{"compound": "Cl6Cs2PbSn", "space_group": "P4/m, #83", "system": "uniaxially strained by -3% along [110], zero transverse strain", "method": "PBE", "me* [m_e]": 0.26}
{"compound": "H2Yb", "space_group": "Pnma, #62", "system": "uniaxially strained by -2% along [100]", "method": "HSE06", "remark": "4f levels left out", "computed band gap [eV]": 3.5}
{"compound": "AlIn3P2Sb2", "space_group": "R3m, #160", "system": "uniaxially strained by -0.5% along [11-20]", "method": "PBEsol", "average volume per atom [Å3/atom]": 28}
{"compound": "MgZnO2", "space_group": "P3m1", "system": "-4.5% biaxial strain in the (0001) plane", "method": "PBE", "computed lowest direct bandgap [eV]": 1.816, "lab value": "MgZnO2 (alloy, P63mc): band gap 4.5 eV (film)"}
{"compound": "O6SbSr2V", "space_group": "Pm, #6", "system": "uniaxially strained by +1% along [100]", "method": "PBE", "remark": "doubtful: the k-mesh, or the interpolation on it, may be too coarse", "magnetic moment [Bohr magnetons per atom]": 0.1}
{"compound": "InGaSe2", "system": "sheet, +2.4% biaxial strain in its plane", "method": "PBEsol", "remark": "doubtful", "conduction band minimum below the vacuum level [eV]": 4.7}
{"compound": "B2 CdSr", "method": "LDA", "electronic density of states near the Fermi level (within about 0.2 eV) [states/eV per atom]": 0.723, "Fermi velocity averaged over the Fermi surface [10⁵ m/s]": 5.601}
{"compound": "Ag2AlCu2", "space_group": "R3m, #160", "system": "uniaxially strained by +2.4% along [0001]", "method": "PBEsol", "cell length a [Å]": 2.766, "lattice parameter c [Å]": 32.82, "mass per unit volume [g/cm3]": 8.469, "mean nearest-neighbour (NN) spacing [Å]": 2.618, "minimum first-shell distance around Al [Å]": 2.565, "distance from Al to its farthest first-shell neighbor [Å]": 2.809}
{"compound": "BrClInTl", "space_group": "P4mm, #99", "system": "uniaxially strained by +2% along [001], zero transverse strain", "method": "PET-OMat-S (machine-learned potential)", "elastic strain energy [meV atom⁻¹]": 0.539, "uniaxial stress σ (positive in tension) [GPa]": 0.269}
{"compound": "Ba3Nb2O9Sr", "space_group": "P63/mmc, #194", "system": "at 6 gigapascals", "method": "WC", "me* [m_e]": 1.32}
{"compound": "TiMo2", "space_group": "Fmmm", "system": "+1.5% biaxial strain in the (010) plane, other dimensions held", "method": "PBEsol", "mean nearest-neighbour (NN) spacing [Å]": 2.706, "minimum first-shell distance around Ti [Å]": 2.745, "distance from Ti to its farthest first-shell neighbor [Å]": 2.757}
{"compound": "As3InW", "space_group": "R-3c, #167", "method": "PBEsol", "computed band gap [eV]": 0.0}
{"compound": "Li2BC2", "space_group": "I4/mmm", "method": "PBEsol", "electronic density of states near the Fermi level (within about 0.2 eV) [states/eV per atom]": 0.282}
{"compound": "Hf4Si5Ti4", "space_group": "Cmmm, #65", "system": "ε_biax = +3% in the (001) plane", "method": "WC", "electronic density of states near the Fermi level (within about 0.4 eV) [states/eV per atom]": 0.985}
{"compound": "HfZrSiGeO8", "space_group": "I-4m2", "system": "+3.6% biaxial strain in the (001) plane", "method": "PBE+rVV10L", "average volume per atom [Å3/atom]": 12}
{"compound": "Au10CdSn", "space_group": "C2, #5", "method": "PBE", "electronic density of states near the Fermi level (within about 0.4 eV) [states/eV per atom]": 0.302}